First-principles data

MACE-MPA-0 (machine-learned potential) run on alpha-tin (Fd-3m), -1.5% biaxial strain parallel to (001) finished: average volume per atom = 35.4 A^3/atom; vs measured: unstrained Sn (Fd-3m): volume = 34.19 Å³/atom (diffraction)
r2SCAN+rVV10 run on rock-salt CaSe (Fm-3m), +1% biaxial strain in the (001) plane finished: average volume per atom = 26.4 A^3/atom
PET-MAD-S 1.6 (machine-learned potential) run on trigonal SiC (silicon carbide) (P3m1) finished: average volume per atom = 10.4 A^3/atom; vs measured: SiC (24-layer polytype, R3m): volume = 10.37 Å³/atom (diffraction)
GGA-PBEsol run on rock-salt ZnO (Fm-3m) finished: average volume per atom = 9.8 A^3/atom; vs measured: ZnO (P63mc): volume = 11.90 Å³/atom (298 K, diffraction)
GGA-PBE run on hcp yttrium finished: average volume per atom = 32.8 A^3/atom; vs measured: volume = 33.01 Å³/atom (diffraction)
PET-OMat-S (machine-learned potential) run on trigonal YGaN2 (P3m1), -0.75% biaxial strain parallel to (11-20) finished: average volume per atom = 15.0 A^3/atom
PET-OMAD-S (machine-learned potential) run on LT-TiPtGe, at 3 GPa finished: average volume per atom = 16.9 A^3/atom
GGA-PBEsol run on orthorhombic AlCu3 (Pmmm) finished: average volume per atom = 12.0 A^3/atom
PET-OMAD-S (machine-learned potential) run on zincblende cadmium sulphide finished: average volume per atom = 24.7 A^3/atom; vs measured: volume = 24.81 Å³/atom (diffraction)
GGA-PBEsol run on tetragonal MoGeSi (I4mm) finished: average volume per atom = 14.0 A^3/atom
revTPSS run on GeSi3 (P3m1) finished: average volume per atom = 20.8 A^3/atom
GGA-PBE run on rocksalt lead(II) selenide (Fm-3m), -0.5% biaxial strain parallel to (111) finished: average volume per atom = 29.8 A^3/atom; vs measured: unstrained PbSe (Fm-3m): volume = 28.67 Å³/atom (298 K, diffraction)
GGA-PBE run on antiperovskite Ca3NBi (Pm-3m) finished: average volume per atom = 23.8 A^3/atom; vs measured: volume = 23.36 Å³/atom (diffraction)
GGA-PBEsol run on HgTe (F-43m) finished: average volume per atom = 34.6 A^3/atom; vs measured: volume = 33.70 Å³/atom (diffraction)
GGA-PBEsol run on tetragonal B2NAs (P-4m2), at 3 GPa finished: average volume per atom = 9.3 A^3/atom
PET-OMat-S (machine-learned potential) run on Li2ZrN2 (P-3m1), +2% uniaxial strain along [11-20] finished: average volume per atom = 10.4 A^3/atom